SrPtGe2 (R-3m, #166)
functional: DFT-PBEsol
volume per atom: 21 Å^3/atom

Sr2HfPtO6 (Fm-3m, #225), under an applied pressure of 10 GPa
functional: DFT-r2SCAN
volume per atom: 12 Å^3/atom

In2Al2PAs3 (Cmmm, #65), under an applied pressure of 8 GPa
functional: mBEEF
volume per atom: 18 Å^3/atom

Ru2CoAl2 (I4/mmm, #139)
functional: r2SCAN+rVV10
volume per atom: 13 Å^3/atom

scheelite strontium tungstate
functional: DFT-PBEsol
volume per atom: 14 Å^3/atom

Rb2TaBr6 (Fm-3m, #225)
functional: DFT-r2SCAN
volume per atom: 33 Å^3/atom

CsMnVF6 (P-31c, #163)
functional: DFT-PBEsol
volume per atom: 18 Å^3/atom

FePt2Zn (P4/mmm, #123), under biaxial strain of +1.2% in the (001) plane
functional: DFT-PBEsol
volume per atom: 14 Å^3/atom

Hf3NbO8 (Cmmm)
functional: DFT-PBEsol
volume per atom: 11 Å^3/atom

Ti5Te6Se2 (C2/m)
functional: MACE-MPA-0 (machine-learned potential)
volume per atom: 25 Å^3/atom

Fe5Pb2Ge (I4/mmm, #139)
functional: DFT-PBEsol
volume per atom: 14 Å^3/atom

RbLiPtF6 (P312, #149)
functional: PET-MAD-S 1.6 (machine-learned potential)
volume per atom: 16 Å^3/atom

wurtzite cadmium sulfide, +0.5% uniaxial strain parallel to [1-100]
functional: Stillinger-Weber (force field)
volume per atom: 25 Å^3/atom
experiment: unstrained CdS (P63mc): volume 25.12 Å³/atom (diffraction)

Pd7Ag (Fm-3m, #225)
functional: GFN1-xTB (tight binding)
volume per atom: 16 Å^3/atom

Co2CuIn2 (I4/mmm, #139), -1.2% uniaxial strain parallel to [100]
functional: DFT-PBEsol
volume per atom: 15 Å^3/atom

Zr8Rh2FeNi (P4212, #90), under biaxial strain of -2.25% in the (001) plane
functional: MACE-MPA-0 (machine-learned potential)
volume per atom: 19 Å^3/atom

MgVO3 (Cmcm), +1.6% biaxial strain in the (100) plane
functional: DFT-r2SCAN
volume per atom: 14 Å^3/atom
experiment: unstrained MgVO3 (Cmmm): volume 13.88 Å³/atom (diffraction)

BaPb2Hf3O9 (Cmmm, #65)
functional: DFT-HSE06
volume per atom: 14 Å^3/atom

V4AgAuS8 (Cm, #8), under an applied pressure of 3 GPa
functional: DFT-PBEsol
volume per atom: 18 Å^3/atom

Y4Si5Ge (C2/m, #12)
functional: DFT-PBEsol
volume per atom: 20 Å^3/atom

Cu3AuAg2Zn8 (Pm, #6), under an applied pressure of 5 GPa
functional: PET-MAD-S 1.6 (machine-learned potential)
remark: doubtful: the cells may differ in a second way, such as a distortion that only some of them made, so their differences needn't come from the stated change
volume per atom: 14 Å^3/atom

CdZnTe2 (Pna21, #33)
functional: DFT-HSE06
volume per atom: 32 Å^3/atom

MgV2O5 (Cmcm, #63)
functional: PET-OMat-S (machine-learned potential)
volume per atom: 13 Å^3/atom

MoTlF6 (Fm-3m)
functional: DFT-r2SCAN
volume per atom: 25 Å^3/atom